formula & symmetry & system & method & remark & highest zone-center phonon frequency [cm-1] & lab value \\
\hline
α-hafnium metal & - & strained +3% in shear between [0001] and [11$\bar{2}$0] & PET-OMAD-S (machine-learned potential) & without LO-TO splitting & 110 & - \\
rhombohedral ZrSiC$_2$ & R3m & - & PBEsol & without LO-TO splitting & 765 & - \\
L12 PtCu$_3$ & - & +1.5% (111) biaxial strain & PBEsol & without LO-TO splitting & 236 & - \\
tetragonal Ti$_2$CuAg & P4/mmm & - & r²SCAN & without LO-TO splitting & 227 & - \\
B2NP & P-4m2 & - & PET-MAD-S 1.6+D3(BJ) (machine-learned potential) & without LO-TO splitting & 1006 & - \\
rock-salt zirconium monocarbide & Fm$\bar{3}$m & ε$_{biax}$ = +3% in the (001) plane, all other strains zero & r²SCAN & without LO-TO splitting & 406 & unstrained ZrC (Fm-3m): zone-centre TO phonon = 13 THz (zone-centre optical mode, TO and LO not distinguished) \\
NbWAlC & P63mc & - & MACE-MPA-0 (machine-learned potential) & without LO-TO splitting & 511 & - \\
rock-salt zirconium mononitride & Fm$\bar{3}$m & at a pressure of 10 GPa & LDA & without LO-TO splitting & 547 & - \\
3C-SiC & F-43m & - & PET-OMAD-S (machine-learned potential) & without LO-TO splitting & 781 & highest zone-centre phonon = 797.5 cm⁻¹ (3C (zinc blende), 292 K, FTIR reflectance) \\
antifluorite potassium monoxide & - & - & r²SCAN & without LO-TO splitting & 219 & - \\
Ca3NSb & Pm-3m & - & PBEsol & without LO-TO splitting & 318 & - \\
rhombohedral WVN & R3m & - & SevenNet-l3i5 (machine-learned potential) & without LO-TO splitting & 468 & - \\
BaPb2As2 & P-3m1 & - & PET-MAD-S 1.6 (machine-learned potential) & without LO-TO splitting & 148 & - \\
chalcopyrite LiGaTe2 & I-42d & at 1 GPa & PET-OMAD-S (machine-learned potential) & without LO-TO splitting & 354 & LiGaTe2 (I-42d) at ambient pressure: highest zone-centre phonon = 340 cm⁻¹ (Raman and infrared spectra) \\
L12 trinickel silicide & - & +1.6% [111] uniaxial strain & PBEsol & without LO-TO splitting & 336 & - \\
w-BN & P63mc & at 8 GPa & PBEsol & without LO-TO splitting & 1131 & BN (hexagonal, P63/mmc) at ambient pressure: highest zone-centre phonon = 1370 cm⁻¹ (Lorentz oscillator parameters from literature infrared data) \\